Computed values

Li6ZrSn (Amm2, No. 38) by DFT (r2SCAN) -> volume 20 Å³ per atom
AuCuGa2O4 (P-6m2, No. 187) by LDA+U -> volume 11 Å³ per atom
paramontroseite VO2 (Pnma), -2% biaxial strain in the (001) plane by MACE-MPA-0 (machine-learned potential) -> volume 11 Å³ per atom [experimental value: unstrained VO2 (Pnma): volume 11.21 Å³/atom (diffraction)]
Heusler NbRu2Ga by AM05+SOC -> volume 14 Å³ per atom
CsLiCl2 (P4/nmm) by hybrid DFT (HSE06) -> volume 29 Å³ per atom
In2O3 (C2/m, No. 12), +1.5% uniaxial strain parallel to [100] by DFT-PBEsol -> volume 12 Å³ per atom [experimental value: unstrained In2O3 (R-3c): volume 12.61 Å³/atom (diffraction)]
In3GaAlP5 (Cm, No. 8) by GFN1-xTB (tight binding) -> volume 24 Å³ per atom
HfTi3S3Se5 (P3m1, No. 156) by HSE06+D3(BJ) -> volume 20 Å³ per atom
YCo2Si2 (I4/mmm, No. 139) by hybrid DFT (HSE06) -> volume 14 Å³ per atom
Ti2NbSb (Ama2) by SevenNet-0 (machine-learned potential) -> volume 18 Å³ per atom
NbN (R3m, No. 160) by DFT-PBEsol -> volume 11 Å³ per atom [experimental value: NbN (Fm-3m): volume 10.50 Å³/atom (diffraction)]
TiHfTaGe6 (P2), at 4.5 GPa by hybrid DFT (HSE06) -> volume 16 Å³ per atom
Ru3Zn (Pmmm, No. 47) by hybrid DFT (HSE06) -> volume 13 Å³ per atom
PbGe3Si (Imm2, No. 44) by DFT (r2SCAN) -> volume 25 Å³ per atom
TaW3 (Cmcm) by hybrid DFT (HSE06) -> volume 16 Å³ per atom
MgYCuGa (F-43m, No. 216) by PET-MAD-S 1.6 (machine-learned potential) -> volume 19 Å³ per atom
InAlNSb (R3m, No. 160) by HISS -> volume 20 Å³ per atom
PbHg2ZnS4 (Pmm2) by DFT-PBEsol -> volume 25 Å³ per atom
Cd5HgSe4Te2 (P3m1, No. 156) by Stillinger-Weber (force field) -> volume 30 Å³ per atom
BaLaZnNbO6 (P1) by DFT-PBEsol -> volume 13 Å³ per atom
IrRh (P-6m2, No. 187) by DFT (LDA) -> volume 14 Å³ per atom
Pt2CuB (Imma, No. 74) by DFT (r2SCAN) -> volume 13 Å³ per atom
CaTiB4 (P6/mmm, No. 191) by WC -> volume 10 Å³ per atom
Al4NP2Sb (P-4m2) by DFT (LDA) -> volume 19 Å³ per atom
Ir3Ga2Al (P4/mmm, No. 123) by MACE-MPA-0 (machine-learned potential) -> volume 14 Å³ per atom
Hf2S (P6_3/mmc, No. 194), biaxially strained by +1.5% in the (0001) plane by hybrid DFT (HSE06) -> volume 20 Å³ per atom
Mg2Cd2ZnTe5 (I-4m2, No. 119) by PET-MAD-S 1.6 (machine-learned potential) -> volume 33 Å³ per atom
BaWF6 (Fm-3m) by MS-PBEl -> volume 24 Å³ per atom
K2S (Pnma, No. 62) by DFT-PBEsol -> volume 30 Å³ per atom [experimental value: K2S (Fm-3m): volume 33.65 Å³/atom (diffraction)]
HfGeO4 (I4_1/amd, No. 141) by r2SCAN+D3(BJ)-ATM -> volume 12 Å³ per atom [experimental value: HfGeO4 (I41/a): volume 10.34 Å³/atom (diffraction)]
PtPd2 (P-3m1, No. 164) by DFT-PBEsol -> volume 15 Å³ per atom
wurtzite ZnTe (P6_3mc, No. 186) by MS2 -> volume 28 Å³ per atom [experimental value: volume 27.59 Å³/atom (diffraction)]